Simulation summary

According to r2SCAN meta-GGA, quartz-type boron orthophosphate (P3121, no. 152) has a mean atomic volume of 9.6 Å³/atom. As measured, BPO4 (P3121) has a volume of 9.48 Å³/atom (diffraction).